DFT results

Within r2SCAN+U, Ga$_{4}$VO$_{8}$ (gallium vanadium oxide) in C2/m is found to have a bulk modulus K of 175 GPa.
Within DFT (r2SCAN), Ti$_{3}$Sn$_{7}$O$_{20}$ (titanium tin oxide) in Cmmm is found to have a bulk modulus K of 216 GPa.
Within r2SCAN+rVV10, Ti$_{5}$In$_{2}$Sb (titanium indium antimonide) in Fmmm is found to have a bulk modulus K of 109 GPa.
Within r2SCAN+rVV10, LiBiF$_{4}$ (lithium bismuth fluoride) in I4$_{1}$/a is found to have a bulk modulus K of 82 GPa.
Within DFT (r2SCAN), SrGdNiO4 in I4mm is found to have a bulk modulus K of 159 GPa.
312 MAX phase SnTi$_{3}$C$_{2}$ was studied in DFT (r2SCAN), where its bulk modulus K equals 170 GPa.
Within r2SCAN+rVV10, SrKP$_{3}$O$_{9}$ in P$\bar{1}$ is found to have a bulk modulus K of 56 GPa.
Within DFT (r2SCAN), Ti5MoN6 in C2/m is found to have a bulk modulus K of 307 GPa.
Ba2Cu2O3 in C2/m was studied in DFT (r2SCAN), where its bulk modulus K equals 52 GPa.
Co$_{2}$Ga$_{2}$Ge (cobalt gallium germanide) in P$\bar{3}$m1 was studied in DFT (r2SCAN), where its bulk modulus K equals 164 GPa.
ZrSe$_{2}$S in P2$_{1}$/m was studied in r2SCAN+rVV10, where its bulk modulus K equals 41 GPa.
ScNi$_{5}$P$_{2}$ (scandium nickel phosphide) in Immm was studied in DFT (r2SCAN), where its bulk modulus K equals 187 GPa.
OsSn in P213 was studied in DFT (r2SCAN), where its bulk modulus K equals 188 GPa.
When TiZn2O4 (alloy, Fd-3m) is measured, the bulk modulus is 162 GPa (synchrotron XRD in a diamond-anvil cell). Within DFT (r2SCAN), ordered inverse spinel TiZn$_{2}$O$_{4}$ is found to have a bulk modulus K of 179 GPa.
Within DFT (r2SCAN), Al$_{4}$CdAs$_{4}$S in I$\bar{4}$ is found to have a bulk modulus K of 70 GPa.
Within r2SCAN+rVV10, AlSrSiN$_{3}$ in P2$_{1}$ is found to have a bulk modulus K of 174 GPa.
Within DFT (r2SCAN), BaCoSi$_{2}$ (barium cobalt silicide) in Pmmn is found to have a bulk modulus K of 77 GPa.
MgSbF$_{5}$ in P2$_{1}$/c was studied in DFT (r2SCAN), where its bulk modulus K equals 48 GPa.
Within DFT (r2SCAN), YTiB4 in Pbam is found to have a bulk modulus K of 194 GPa.
Within DFT (r2SCAN), FeNbSb half-Heusler is found to have a bulk modulus K of 179 GPa.
CdPo in F$\bar{4}$3m was studied in r2SCAN+rVV10, where its bulk modulus K equals 37 GPa.
Li$_{3}$SrPd intermetallic in I4mm was studied in DFT (r2SCAN), where its bulk modulus K equals 21 GPa.
Sb$_{2}$TeSe$_{2}$ in C2/m was studied in DFT (r2SCAN), where its bulk modulus K equals 18 GPa.
Within DFT (r2SCAN), Mn$_{3}$Al$_{2}$B$_{2}$ (manganese aluminum boride) in Cmmm is found to have a bulk modulus K of 119 GPa.